formula	symmetry	system	lab value	theory	remark	result
zinc gallium oxide (ZnGa2O4)	-	two-dimensional crystal	-	PBEsol	-	E_vac − E_CBM 4.97 eV
TiSiO4	P63mc	+0.5% biaxial strain in the (0001) plane	-	PBEsol	-	strain energy per atom 0.401 meV per atom; ⟨σ∥⟩ (tension positive) 0.733 GPa
W4MoC5	Cm	at 10 GPa	-	PBEsol	-	theoretical bandgap energy 0.00 eV
GeZnO2	R-3m	-	-	MACE-MPA-0 (machine-learned potential)	-	E_f -1.04 eV/atom
SbBN2	C2/m	+1.2% biaxial strain in the (100) plane	-	B3LYP	-	theoretical bandgap energy 1.15 eV
In4TeSe2S	P3m1	-	-	LDA	-	V/N 28.6 Å3/atom
Co3Ni2Si10	C2/m	+1.2% biaxial strain in the (001) plane	-	PBE	-	cell length a 12.76 Å; lattice parameter b 3.846 Å; lattice parameter c 9.291 Å; crystallographic density Dx 4.857 g cm⁻³; ⟨dNN⟩ 2.315 Å; smallest first-neighbour distance of nickel 2.340 Å
NiAs-type AlAs	P63/mmc	-	AlAs (cubic, F-43m): density 3.76 g/cm³ (300 K)	r2SCAN	-	crystallographic density Dx 4.679 g cm⁻³; ⟨dNN⟩ 2.625 Å; cell length a 3.750 Å; lattice parameter c 5.940 Å; d_min(Al–any atom) 2.625 Å
rock salt TaC	-	-	volume 11.04 Å³/atom (diffraction)	r2SCAN	-	V/N 11.1 Å3/atom
lithium bismuth tin oxide (LiBiSn2O6)	R3	at 8 GPa	-	SCAN	-	conduction-band effective mass 0.78 m_e
GaAl2PAs2	Imm2	on the lattice of InAl2PAs2	-	TPSS	-	conduction-band effective mass 0.09 m_e
Zr3HfO8	Pmmm	-	-	SevenNet-l3i5 (machine-learned potential)	-	E_f -3.32 eV/atom
Ni	-	-	shear modulus 76 GPa (electroformed), C12 147.3 GPa (fcc), C44 125 GPa (cubic, single crystal, 298 K)	PBEsol	-	DOS near EF (about ±0.2 eV) 1.648 states/eV per atom; average electron speed at the Fermi level 2.845 10⁵ m/s; spin polarization near EF -79.27 %; G_Hill 105.9 GPa; elastic tensor component C12 184.7 GPa; elastic tensor component C44 147.9 GPa
mercury cadmium selenide (HgCdSe2)	P3m1	on the lattice of HgZnSe2	-	PBEsol	-	⟨dNN⟩ 2.544 Å; average distance from the Cd site to its 4 nearest neighbors 2.538 Å
Tb2FeAlO6	P21/c	-	-	PBE+U	-	cell length a 5.290 Å; lattice parameter b 5.528 Å; lattice parameter c 9.249 Å; ∠(a, c) of the conventional cell 124.9 degrees
aluminum indium arsenide (Al5InAs6)	P31m	-	-	PBEsol	-	V/N 23.6 Å3/atom
Sr2CoZn2F10	C2/m	-	-	PBE+U	-	V/N 13.3 Å3/atom
InGaAl2O6	R3	-	-	SCAN	-	hole conductivity effective mass (directional harmonic mean) 1.820 m_e
Hf2CSe2	I4/mmm	-	-	PBE+D3(BJ)	doubtful	DOS near EF (about ±0.2 eV) 0.109 states/eV per atom
hafnium silicide (HfSi2)	I4/mmm	-	-	MACE-MPA-0 (machine-learned potential)	-	E_f -0.32 eV/atom
SnSi3O8	P2/m	-	-	PBEsol	-	hole conductivity effective mass (directional harmonic mean) 1.321 m_e
tungsten molybdenum oxide (WMoO6)	P21	-	-	PET-OMat-S (machine-learned potential)	-	G_Hill 51.75 GPa; Hill Young's modulus EH 122.0 GPa; Poisson's ratio (Voigt–Reuss–Hill average) 0.179; speed of sound (longitudinal, polycrystalline) 4.905 km s⁻¹; transverse wave speed cT in a polycrystalline solid 3.068 km s⁻¹; Debye characteristic temperature from elastic data 415.6 K
tantalum chromium nitride (Ta2CrN3)	P-6m2	at 4 GPa	-	r2SCAN	doubtful	DOS near EF (about ±0.2 eV) 0.481 states/eV per atom
MnFePdNi9	Amm2	-	-	PET-OMat-S (machine-learned potential)	-	compression modulus 182 GPa
palladium nickel germanide (PdNiGe2)	Pmn21	+1.5% biaxial strain in the (001) plane	-	PBEsol	-	DOS near EF (about ±0.2 eV) 0.272 states/eV per atom; strain energy per atom 4.225 meV per atom; ⟨σ∥⟩ (tension positive) 3.011 GPa
scandium gallium aluminum nitride (ScGaAl2N4)	P4/mmm	-	-	HSEsol	-	theoretical bandgap energy 1.88 eV
Ag3VO4	C2/c	-1.5% biaxial strain in the (001) plane	-	r2SCAN	-	hole conductivity effective mass (directional harmonic mean) 1.232 m_e; strain energy per atom 1.404 meV per atom; ⟨σ∥⟩ (tension positive) -0.907 GPa
Sc3InN4	C2/m	-1% biaxial strain in the (001) plane	-	revPBE	-	conduction-band effective mass 0.46 m_e
VSnSe4	P-3m1	on the lattice of VSnS4	-	LDA	-	DOS near EF (about ±0.2 eV) 0.477 states/eV per atom; spin polarization near EF 1.79 %; maximum atom-resolved spin moment 0.520 Bohr magnetons
hafnium zirconium nitride (HfZrN2)	P3m1	at 6 GPa	-	PBEsol	-	ΔV/V0 -2.065 %
MgZnAsCl	P3m1	at 4.5 GPa	-	HSE06	-	theoretical bandgap energy 0.45 eV
SiWO5	I4mm	-	-	PBE	-	V/N 15.1 Å3/atom